Computed values

1. Al4N5Y [I4/m]: PET-OMAD-S+D3(BJ) (machine-learned potential) average volume per atom 9.5 Å3/atom
2. MoO3-II: LDA average volume per atom 11.9 Å3/atom [experiment: MoO3 (Pnma): volume 12.69 Å³/atom (diffraction)]
3. Al4CN3Ti8 [P2/m], biaxial ε∥ = +1%, (001) plane: PET-OMAD-S (machine-learned potential) average volume per atom 13.2 Å3/atom
4. HfO8TiZr2 [P2], P2 configuration, 25% heteroatomic pairs: PBEsol+U average volume per atom 13.5 Å3/atom
5. β-Si3N4 [P63/m], +2.4% biaxial strain in the (0001) plane: non-SCC DFTB (tight binding) average volume per atom 10.8 Å3/atom [experiment: unstrained Si3N4 (P63/m): volume 10.40 Å³/atom (295 K, diffraction)]
6. EuLaO8P2 [I-4m2], biaxial ε∥ = +2%, (110) plane: PET-OMat-S (machine-learned potential) average volume per atom 13.9 Å3/atom
7. CrO4Rh2 [Fd-3m]: PBEsol (remark: doubtful) average volume per atom 10.7 Å3/atom
8. zinc blende CdTe, biaxial ε∥ = +2%, (111) plane: PET-MAD-S 1.6+D3(BJ) (machine-learned potential) average volume per atom 35.3 Å3/atom [experiment: unstrained CdTe (F-43m): volume 34.01 Å³/atom (diffraction)]
9. 1T-HfS2: LDA average volume per atom 20.7 Å3/atom
10. AlIn5Sb6 [P3m1]: r²SCAN average volume per atom 34.2 Å3/atom
11. Mo3Se8W [Pmm2], biaxial ε∥ = +0.75%, (010) plane: GFN1-xTB (tight binding) average volume per atom 20.0 Å3/atom
12. HfNb2O6 [I4/mmm]: MACE-MPA-0 (machine-learned potential) average volume per atom 10.8 Å3/atom